| Crystal | Space group | Case | Theory | Remark | Result | lab value |
|---|---|---|---|---|---|---|
| ScCo$_{2}$ZnGe$_{2}$ | P-3m1 | Mg dopant on a Zn site, 1 in 6 | DFT (r2SCAN) | - | density of states within about 0.4 eV of the Fermi level 0.618 states/eV per atom | - |
| NbAu$_{2}$ | P6/mmm | Pd dopant on a Nb site, 1 in 9 | r²SCAN+rVV10 | doubtful | substitution energy 0.93 eV | - |
| Al$_{4}$NPAs$_{2}$ | Pmm2 | S dopant on a N site, 1 in 4 | DFT-LDA | - | substitution energy -0.20 eV | - |
| IrRh$_{4}$Al$_{5}$ | P4/mmm | neutral Al-site vacancy (site 3 of 3), 40-atom cell | BEEF-vdW | - | density of states within about 0.4 eV of the Fermi level 0.210 states/eV per atom | - |
| TaCoSi | Pnma | - | MS-PBEl | - | density of states within about 0.4 eV of the Fermi level 0.397 states/eV per atom | - |
| HfTiAg$_{2}$ | P4mm | (110) surface, 4.7 Å film | rev-vdW-DF2 | - | work function 4.22 eV | - |
| Cd$_{3}$Zn$_{2}$Se$_{2}$Te$_{3}$ | R3m | (11-20) surface, 8.7 Å film | hybrid DFT (HSE06) | - | surface energy 0.25 J/m² | - |
| ZnSnPAs | I2$_{1}$2$_{1}$2$_{1}$ | - | optB86b-vdW | - | calculated widest gap near the Fermi level 0.285 eV; calculated gap between filled and empty levels 0.285 eV | - |
| Pd$_{5}$BiSe$_{2}$ | I4/mmm | 2D sheet, 1 layer | r²SCAN+D3(BJ) | - | work function 4.81 eV | - |
| Pb$_{2}$Cd$_{2}$SnSe$_{5}$ | R-3m | - | DFT (PBEsol) | - | shear modulus (Hill average) 24.46 GPa; Young's modulus (Hill average) 64.69 GPa; elastic constant C11 92.73 GPa; elastic constant C12 44.48 GPa; elastic constant C13 47.67 GPa | - |
| Pb$_{3}$GeSe$_{6}$ | Pm | - | rev-vdW-DF2 | doubtful: the cell and its end members may not have kept one structure | energy of mixing from Ge2Se3 and Pb2Se3 in the R-3m structure 24.64 meV/atom | - |
| Sr2RuAlO6 | Fm-3m | neutral Sr vacancy, 40-atom cell, from the pure elements | DFT (r2SCAN) | not the ground state | formation energy 8.42 eV | - |
| MnFeNi5Ga | Amm2 | - | DFT (PBEsol) | - | magnetic moment 0.89 μB per atom | - |
| Pb$_{4}$Sn$_{2}$Se$_{3}$Te$_{3}$ | P1 | neutral Pb-site vacancy (site 4 of 4), 24-atom cell, from the pure elements | hybrid DFT (HSE06) | doubtful: it includes the strain energy of another functional's geometry | formation energy 1.55 eV | - |
| V$_{2}$Mo$_{2}$Ge$_{3}$Si$_{5}$ | Amm2 | W dopant on a vanadium site (next to 3 Ge and 7 Si), 1 in 6 | DFT-LDA | doubtful: it includes the strain energy of another functional's geometry | substitution energy 0.32 eV | - |
| In$_{2}$TeSe | P-3m1 | - | HSEsol | - | calculated smallest direct gap 0.849 eV | - |
| Ca$_{2}$RhAgN | P4/mmm | Cd dopant on a Ca site, 1 in 12 | r²SCAN+D3(BJ)-ATM | - | substitution energy 2.09 eV | - |
| LaYAl$_{2}$ | Fm-3m | - | DFT (r2SCAN) | - | density of states within about 0.4 eV of the Fermi level 0.392 states/eV per atom | - |
| Cu$_{2}$SnS$_{3}$ (dicopper tin trisulfide) | Imm2 | (010) surface, 5.7 Å film | HSEsol | doubtful: this k-mesh is coarse for a metal | ionization energy 5.89 eV | Cu2SnS3 (Cc): ionisation energy = 5.18 eV (powder, photoemission yield spectroscopy) |
| HfAu$_{5}$ | Cmmm | (010) surface, 6.0 Å film | r²SCAN+SOC | - | work function 4.97 eV | - |
| CsBeF$_{3}$ | P2$_{1}$2$_{1}$2$_{1}$ | (001) surface, 19.4 Å film | DFT-LDA | - | electron affinity 1.08 eV | - |
| NbCoP | Pnma | (010) surface, 7.1 Å film | DFT (PBEsol) | - | density of states within about 0.2 eV of the Fermi level 0.950 states/eV per atom | - |
| BaZnAl$_{2}$ | R-3m | - | DFT (PBEsol) | - | volume 25.2 Å³ per atom | - |
| Ti7As2S2 | Imm2 | O substituting for S, 1 in 6 | r²SCAN+rVV10 | - | density of states within about 0.4 eV of the Fermi level 0.614 states/eV per atom | - |
| Pd2In3 | P-3m1 | Sn substituting for Pd, 16.7% Sn | DFT (r2SCAN) | - | lattice constant a 4.684 Å; lattice constant c 5.607 Å; mean distance from the doped site to its 11 nearest neighbours 3.048 Å; change in volume per atom 6.683 % | - |
| Pb$_{3}$SeTe$_{2}$ | P4/nmm | (110) surface, 9.6 Å film | DFT (PBEsol) | - | calculated band gap 0.62 eV | - |
| CeC$_{3}$O$_{6}$H$_{3}$ | R3m | neutral C-site vacancy, 26-atom cell | hybrid DFT (HSE06) | - | net spin moment of the cell 0.000 μB; largest spin moment on one atom 0.000 μB | - |
| Sc$_{4}$P$_{3}$Te | P6$_{3}$/mmc | neutral Te self-interstitial, 48-atom cell, from the pure elements | DFT (PBEsol) | - | formation energy 4.25 eV | - |
| CuBiSF2 | Cmcm | (110) surface, 11.0 Å film | HISS+SOC | - | electron affinity 3.40 eV | - |
| La$_{2}$Pt$_{3}$AgSn$_{4}$ | P-4m2 | - | hybrid DFT (HSE06) | - | density of states within about 0.4 eV of the Fermi level 0.353 states/eV per atom | - |
| HfZr$_{3}$Bi$_{4}$ | Pmmn | Sc dopant on a Hf site, 1 in 4 | BEEF-vdW | doubtful: it includes the strain energy of another functional's geometry | substitution energy -0.62 eV | - |
| Zn$_{3}$V$_{2}$O$_{8}$ (zinc orthovanadate) | Cmce | Bi dopant on a vanadium site, 1 in 4 | r²SCAN+D3(BJ) | - | substitution energy 6.81 eV | - |